Simulation summary

compound	space group	system	method	V/N [Å3/atom]	lab value
In₄AlN₄As	R3m, rhombohedral	uniaxially strained by -2.4% along [0001]	r²SCAN	16.4	-
Ba₂TaO₄	I4/mmm, tetragonal	uniaxially strained by +1.6% along [001]	MACE-MPA-0 (machine-learned potential)	17.1	-
C₈H₄N₂Se₂	P2₁/c, monoclinic	at a pressure of 0.5 GPa	r2SCAN+D3(BJ)	11.8	-
V₃Fe₄Ga	Pmmm, orthorhombic	-	rVV10	12.0	-
AgH₄C₂N₃S₂	P2₁/c, monoclinic	-	LDA	11.9	volume = 12.92 Å³/atom (100 K, diffraction)
CuInSbSe4	Imma	-	r²SCAN	24.6	-
SiN₂	Pa3̄, cubic	-	GFN1-xTB (tight binding)	7.7	-
Ta₂WTe₃S₃	Cm, monoclinic	-	optPBE-vdW	23.9	-
Zr₄HfAlN₆	C2/m, monoclinic	(001) biaxial strain, ε = -1%	HISS	12.5	-
Y₃Ge₇	Cmmm, orthorhombic	-	PET-OMat-S (machine-learned potential)	20.9	-
HfZrCu₂Ga₂	P6̄m2, hexagonal	uniaxially strained by +0.5% along [0001]	HSE	16.5	-
V	Im-3m	-1% biaxial strain in the (111) plane	r²SCAN	13.2	unstrained V (Im-3m): volume = 13.86 Å³/atom (diffraction)
BaPbTa₂O₆	P4/mmm, tetragonal	(001) biaxial strain, ε = +1%	MACE-MPA-0 (machine-learned potential)	14.1	-
Sc₄AsSe₃	Cmmm, orthorhombic	uniaxially strained by +1.5% along [010]	r²SCAN	20.8	-
Hf₂NiSi₃	Fmmm, orthorhombic	-	vdW-DF2	16.4	-
AlZrSc₅Sn	Amm2, orthorhombic	-	MACE-MPA-0 (machine-learned potential)	22.1	-
Au2Cr2O7	C2/m	-	GGA-PBEsol	15.0	-
GeBi₂Te₄	R3̄m, rhombohedral	uniaxially strained by -2.4% along [112̄0]	r2SCAN+rVV10	32.2	unstrained GeBi2Te4 (R-3m): volume = 29.61 Å³/atom (diffraction)
Zr₅CdPb₃	P6₃/mcm, hexagonal	-	GGA-PBEsol	21.9	-
cubic CaSiO3 perovskite	Pm-3m	-	N12	8.9	CaSiO3 (P-1): volume = 13.26 Å³/atom (diffraction)
CaPdP	Pmc2₁, orthorhombic	-	PET-OMat-S (machine-learned potential)	20.2	-
C17H15NO4	P1	+1% biaxial strain in the (001) plane	rVV10	9.3	unstrained C17H15NO4 (P1): volume = 10.02 Å³/atom (293 K, diffraction)
Mg2InSbO6	R3	-	PBEsol+D3(BJ)	11.3	-
NbV2W9	Immm	-	HSE12s	15.4	-